DFT results

According to PET-OMat-S (machine-learned potential), a Cl dopant on a S site (Cl_S) in UPS (P4/nmm) (1 in 8) has a ΔE_sub of 0.6 eV.
At the r2SCAN meta-GGA level, ZnRhY (P6̄2m) shows a formation energy of -0.7 eV atom⁻¹.
According to r2SCAN meta-GGA, V₂MnBaLi₂O₈ (P3̄) has a largest single-site spin moment (m_max) of 4.290 μB.
According to DFT (PBEsol), B19 AuTi martensite has an incompressibility of 151 GPa.
According to SG4, pyrite-type plumbic oxide(110) (3.8 Å film) has an EA of 6.3 eV.
According to r2SCAN meta-GGA, the neutral H interstitial (Hᵢ) in IrCuGeS₄ (Imma) (28-atom cell, from the pure elements) has an E_f of 1.4 eV.
At the r2SCAN meta-GGA level, a Hf dopant on a Zr site (Hf_Zr) (9-fold site) in Ni₂Zr₂Si₃ (P2₁/m) (1 in 8) shows a cell parameter a of 3.859 angstrom, a unit-cell parameter b of 6.404 angstrom, a lattice constant c of 8.499 angstrom, an average bond length at the dopant site (9 nearest neighbors) of 2.874 angstrom and a relative variation of the volume per atom of -0.281 %.
According to r2SCAN-L, a Sc dopant on a Ta site (Sc_Ta) in tantalum disulphide (TaS₂) (R3̄m) (1 in 8) has a density of states N(E) averaged over approximately E_F ± 0.4 eV of 0.420 states/eV per atom.
According to r2SCAN meta-GGA, Ag₅ScY₄ (P4/mmm) has a calculated energy gap of 0.0 eV.
At the r2SCAN+D3(BJ) level, a two-dimensional crystal of ZrHfS₃Te (Pm) (2 layers) (remark: doubtful) shows an EA of 5.0 eV.
According to MGGAC, a neutral Se antisite on the Sc site (Se_Sc) (site 1 of 2) in Sc₆Sb₃AsSe₂ (C2/m) (36-atom cell) has a density of states N(E) averaged over approximately E_F ± 0.4 eV of 0.365 states/eV per atom.
At the vdW-DF level, Na substituting for In in orthorhombic LaInO3 (Pnma) (1 in 8) shows a net magnetic moment of the simulation cell (spin only) of 1.998 μB and a largest single-site spin moment (m_max) of 0.161 μB.
At the BEEF-vdW level, Ga₂RhSr₆(101̄0) (P6̄2m) (22.9 Å film) (remark: doubtful: it includes the strain energy of another functional's geometry) shows a surface energy σ of 0.5 J/m².
According to r2SCAN meta-GGA, GaNi₇As₂(100) (I4/mmm) (3.6 Å film) has a calculated energy gap of 0.0 eV.
At the SevenNet-l3i5 (machine-learned potential) level, PbNiTh(110) (F4̄3m) (11.6 Å film) shows a surface energy σ of 1.0 J/m².
At the DFT (PBEsol) level, a neutral Sb-on-Al antisite (next to 4 P) in In3Al2P3Sb2 (Cm) (30-atom cell, from the pure elements) shows an E_f of 1.5 eV.
At the HSE12s level, a Pd dopant on an Au site (Pd_Au) in Au₁₂Ge (Im3̄) (1 in 24) (remark: doubtful) shows a density of states N(E) averaged over approximately E_F ± 0.4 eV of 0.302 states/eV per atom.
At the HSE06 hybrid DFT level, the (010) surface of Al2O3 (P21/c) (18.0 Å film) shows a mean distance to the closest neighbouring atom of 1.777 angstrom, a slab thickness between the outermost nuclei of 16.84 angstrom and a shortest interatomic distance of 1.672 angstrom.
According to PET-OMat-S (machine-learned potential), a neutral Sn antisite on the Ni site (Sn_Ni) in SnAlNi (F4̄3m) (24-atom cell, from the pure elements) has an E_f of 2.8 eV.
At the PET-MAD-S 1.6+D3(BJ) (machine-learned potential) level, HgAg₂GeSSe₃(010) (Cm) (4.1 Å film) shows a surface energy σ of 0.5 J/m².
According to HSE06 hybrid DFT, an As dopant on a Ga site (As_Ga) in orthorhombic lanthanum gallium oxide (1 in 8) has a calculated maximum gap around the Fermi energy of 4.024 eV and a calculated HOMO-LUMO gap of 4.024 eV. Experimentally, undoped LaGaO3 (Pnma) has a band gap of 4.4 eV.
According to HSE06 hybrid DFT, a neutral O monovacancy (V_O) (next to 1 In and 3 Rh) in Rh₄InLiO₈ (F4̄3m) (28-atom cell, from the pure elements) (remark: doubtful: it includes the strain energy of another functional's geometry) has an E_f of 3.1 eV.
According to DFT (PBEsol), a neutral Fe monovacancy (V_Fe) in NiFe₃Zr₂ (P6₃/mmc) (36-atom cell) (remark: doubtful) has a density of states N(E) averaged over approximately E_F ± 0.4 eV of 1.067 states/eV per atom, a spin polarization ratio near the Fermi energy of 2.48 %, a net magnetic moment of the simulation cell (spin only) of 1.567 μB and a largest single-site spin moment (m_max) of 1.541 μB.
At the r2SCAN meta-GGA level, Bi₃InTe₄(100) (I4/mmm) (6.4 Å film) shows a surface energy σ of 0.2 J/m².
According to DFT (PBEsol), a neutral Zn-on-Ir antisite (next to 4 Ir, 6 Ti and 2 Zn) in Ti5Ir6Zn (C2/m) (24-atom cell, from the pure elements) has an E_f of 1.3 eV.
At the DFT (PBEsol) level, Bi₂CdCa₂ (Cmc2₁) shows a formation energy of -0.7 eV atom⁻¹.
According to DFT-LDA, a Zn dopant on an Ag site (Zn_Ag) in AgAuF₅ (C2/c) (1 in 4) has a calculated maximum gap around the Fermi energy of 0.891 eV and a calculated HOMO-LUMO gap of 0.116 eV.
According to r2SCAN-L, Ga substituting for Si (site 1 of 2) in Ta2MoSi2C5 (P3m1) (1 in 8) (remark: doubtful: it includes the strain energy of another functional's geometry) has a ΔE_sub of 0.4 eV.
At the HSE06 hybrid DFT level, a Si dopant on an Al site (Si_Al) (site 1 of 2) in Al₂Ga₄N₃P₃ (P2) (1 in 8) shows a ΔE_sub of 1.0 eV.
At the SCAN+rVV10 level, TiNbV (P4/nmm) shows a calculated energy gap of 0.0 eV.
At the r2SCAN+D3(BJ) level, a neutral Al antisite on the Te site (Al_Te) (site 2 of 2) in Al₂SrTe₄ (Cccm) (28-atom cell) shows a calculated maximum gap around the Fermi energy of 0.390 eV and a calculated HOMO-LUMO gap of 0.316 eV.
According to HSE06 hybrid DFT, a Li dopant on a Mg site (Li_Mg) in YLaMg₄ (F4̄3m) (1 in 32) has a ΔE_sub of 0.2 eV.